Computed values

We ran r2SCAN on LiCu2TaSeS3 (Ima2) (remark: doubtful) and found that its reciprocal of the direction-averaged inverse hole effective mass is 0.936 m_0.

When Pd4In (Imma) is calculated with r2SCAN, the volume per atom is 16.0 Å³/atom.

When Nb2MoO8 (Cmm2) is calculated with PBEsol0, the photon energy at which the absorption coefficient reaches 10 μm⁻¹ is 4.434 eV, the reflectivity at 589 nm is 15.11 %, the real refractive index (589 nm) is 2.272, the optical extinction coefficient at a wavelength of 589 nm is 0.000, the real refractive index (193 nm) is 2.517 and the optical extinction coefficient at a wavelength of 193 nm is 1.511.

We ran vdW-DF2 on PtTi7 (Fm-3m) (remark: doubtful: it includes the strain energy of another functional's geometry) and found that its ΔE_f is -0.15 eV atom⁻¹.

We ran MS-PBEl on Cu3BrI2 (Imm2) and found that its volume per atom is 26.0 Å³/atom.

When Al3N2As (I-4m2) ((001) biaxial strain, ε_∥ = +1.5%, ε_⊥ = 0) is calculated with r2SCAN, the electronic DOS in a window of about ±0.2 eV centered on the Fermi energy is 0.039 states/eV per atom, the E(ε) − E(0) is 6.226 meV/atom and the half-trace of the in-plane stress tensor (compression negative) is 4.753 GPa.

When wolframite-type NiMoO4 (P2/c) ([010] axis strained uniaxially by +0.8%) is calculated with PBEsol, the highest spin moment of any atom is 1.460 μB, the E(ε) − E(0) is 0.307 meV/atom and the σ (uniaxial, tension positive) is 1.362 GPa. As measured, unstrained NiMoO4 (C2/m) has an ordered moment of 1.62 μB (for Ni, 1.5 K, neutron powder diffraction).

When YbLa2O4I (P4/mmm) is calculated with LAK (remark: 4f levels left out), the calculated electronic band gap is 3.32 eV.

We ran PBEsol on FeCuSi (Cmcm) (under 4 GPa) and found that its cell length a is 3.906 angstrom, its lattice constant b is 6.774 angstrom, its lattice constant c is 4.939 angstrom, its ρ is 7.497 g/cm³, its mean distance to the closest neighbouring atom is 2.327 angstrom and its smallest first-neighbour distance of iron is 2.470 angstrom.

When Cr2Ru3Sn (P4/mmm) is calculated with optB88-vdW, the magnetic moment is 0.55 Bohr magnetons per atom.

When CdIn2HfO6 (P-6m2) is calculated with r2SCAN+rVV10, the reflectivity at 589 nm is 12.12 %, the real refractive index (589 nm) is 2.054, the optical extinction coefficient at a wavelength of 589 nm is 0.147, the real refractive index (193 nm) is 2.106 and the optical extinction coefficient at a wavelength of 193 nm is 0.749.

We ran r2SCAN on FePt4PdP (P4/mmm) and found that its ΔE_f is -0.40 eV atom⁻¹.

When Sr3Ca3Zn2 (P2/m) is calculated with WC (remark: doubtful: it includes the strain energy of another functional's geometry), the energy relative to the Pmma ordering is -1.701 meV/atom.

We ran HLE17 on CoNi5O8 (F-43m) and found that its calculated electronic band gap is 0.00 eV.

We ran PET-OMat-S (machine-learned potential) on PtPd2Cu9 (P4/mmm) and found that its Hill shear modulus is 57.56 GPa, its Hill-averaged Young's modulus is 154.2 GPa, its elastic constant C11 is 202.5 GPa, its elastic constant C12 is 138.9 GPa, its elastic constant C13 is 139.4 GPa and its elastic constant C33 is 201.6 GPa.

When Si2H4O2SSe (Pc) (under 2 GPa) is calculated with optB88-vdW (remark: doubtful: the k-points may have missed a band edge, or a crossing of bands), the average electron effective mass is 1.06 m_0.

We ran PBEsol on Ge5Si8C (R3m) and found that its volume per atom is 19.6 Å³/atom.

When HfZrSe3Te (Pm) is calculated with MS-B86bl, the electronic DOS in a window of about ±0.2 eV centered on the Fermi energy is 0.065 states/eV per atom.

We ran r2SCAN+D3(BJ) on C20H12N4NiS8 (P-1) and found that its magnetic moment is 0.02 Bohr magnetons per atom.

When Y2HfZrRh12 (I4/mmm) is calculated with PET-OMat-S (machine-learned potential), the Hill shear modulus is 83.77 GPa, the Hill-averaged Young's modulus is 216.0 GPa, the elastic constant C11 is 241.8 GPa, the elastic constant C12 is 131.0 GPa, the elastic constant C13 is 135.0 GPa and the elastic constant C33 is 252.5 GPa.

We ran r2SCAN on Mg2Sc2Li (I4/mmm) ((100) biaxial strain, ε_∥ = +3%, ε_⊥ = 0) and found that its E(ε) − E(0) is 11.12 meV/atom and its half-trace of the in-plane stress tensor (compression negative) is 2.667 GPa.

We ran HSE06 on NiAs-type AlAs (P6_3/mmc) ([0001] axis strained uniaxially by -2%) and found that its electronic DOS in a window of about ±0.2 eV centered on the Fermi energy is 0.112 states/eV per atom, its E(ε) − E(0) is 2.910 meV/atom and its σ (uniaxial, tension positive) is -2.975 GPa.

We ran PBEsol on HgCd2SnS4 (Cmmm) and found that its ΔE_f is -0.40 eV atom⁻¹.

We ran SOGGA on ZrCr6Ge6 (P6/mmm) and found that its volume per atom is 13.5 Å³/atom.

When Ta4CdC3 (P6_3/mmc) is calculated with PBEsol, the electronic DOS in a window of about ±0.4 eV centered on the Fermi energy is 0.291 states/eV per atom.

We ran HSE06 on Bi8O8Te3S (P4/mmm) (+4.5% shear strain between [110] and [001]) and found that its calculated electronic band gap is 0.30 eV.

We ran PBEsol on Ga2PAs (Cm) (under biaxial strain of +1% in the (010) plane) (remark: doubtful) and found that its average high-frequency dielectric constant is 12.31 and its n_avg (long-wavelength limit, mean over directions) is 3.509.

When Au8Zn2In (C2/m) is calculated with MACE-MPA-0 (machine-learned potential), the lowest ω_opt(Γ) (< 0 if imaginary) is 32.14 cm^-1.

When Li7TaO6 (R3) (+0.5% biaxial strain in the (10-10) plane) is calculated with DD-r2SCANH, the calculated electronic band gap is 7.57 eV.

We ran rev-vdW-DF2 on PtZrSe3Te (Pm) ([001] axis strained uniaxially by +0.75%) and found that its electronic DOS in a window of about ±0.2 eV centered on the Fermi energy is 0.227 states/eV per atom, its E(ε) − E(0) is 0.292 meV/atom and its σ (uniaxial, tension positive) is 0.546 GPa.

When Sc5Hf3N8 (R-3m) is calculated with HSE06, the calculated electronic band gap is 0.00 eV.

When TiNbV2N4 (P4/mmm) ((110) biaxial strain, ε_∥ = +2%, ε_⊥ = 0) is calculated with r2SCAN, the electronic DOS in a window of about ±0.2 eV centered on the Fermi energy is 0.737 states/eV per atom, the E(ε) − E(0) is 16.53 meV/atom and the half-trace of the in-plane stress tensor (compression negative) is 13.70 GPa.